Calculated properties

tetragonal CaCo2As2 (space group I4/mmm) | AM05 | density of states N(E) averaged over approximately EF ± 0.2 eV 0.621 states/eV per atom | degree of spin polarisation around EF 6.63 % | largest local spin magnetic moment μ_spin 0.612 μB [measured: ordered moment = 0.37 μB (for Co, 10 K, saturation magnetisation)]
monoclinic LiSeAsS (space group Cm), +0.5% isotropic strain within the (100) plane | hybrid DFT (HSE06) | cell parameter a 5.410 angstrom | b-axis lattice constant 5.333 angstrom | unit-cell parameter c 5.706 angstrom | density 3.900 g cm⁻³ | average nearest-neighbour interatomic distance 2.365 angstrom | shortest S–neighbor distance in the first coordination shell 2.177 angstrom
K2MgZrSe3S (space group P1) | hybrid DFT (HSE06) | relative energy vs. Pm ordering 4.529 meV per atom
cubic Ti6ZnGa (space group Pm-3), +4.5% isotropic strain within the (001) plane | PET-OMat-S (machine-learned potential) | atomic volume 17.4 Å³ per atom
trigonal BaPb2Te3 (space group P-3m1), +0.5% isotropic strain within the (0001) plane | DFT (r2SCAN) | orientationally averaged effective hole mass (harmonic average) 0.337 m0 | median optical excitation energy 3.195 eV | strain-induced change in total energy 0.255 meV per atom | half-trace of the in-plane stress tensor (compression negative) 0.226 GPa
tetragonal K2LiAg3V2O8 (space group P-4) | hybrid DFT (HSE06) | computed energy band gap 3.17 eV
Co3GeTe4 (space group I-42m), spins ferromagnetic | DFT (r2SCAN) | density of states N(E) averaged over approximately EF ± 0.4 eV 0.592 states/eV per atom | degree of spin polarisation around EF -78.96 % | largest local spin magnetic moment μ_spin 2.152 μB
monoclinic SnVPt2Se8 (space group P2/m) | DFT-LDA | magnetization M 0.10 μB/atom
tetragonal Co3Ni (space group I4/mmm) | PET-OMat-S (machine-learned potential) (remark: without LO-TO splitting) | maximum zone-center phonon frequency (no LO-TO splitting) 251 1/cm
Cs2AlGaS4 (space group C2) | hybrid DFT (HSE06) | computed min. direct gap 4.318 eV
tetragonal HfCr4Ga3 (space group P4/mmm) | PET-OMat-S (machine-learned potential) | atomic volume 14.9 Å³ per atom
rhombohedral AlGaPbBr6 (space group R3), uniaxial strain ε = -0.5% along [11-20] | HSE06+D3(BJ) | computed energy band gap 3.60 eV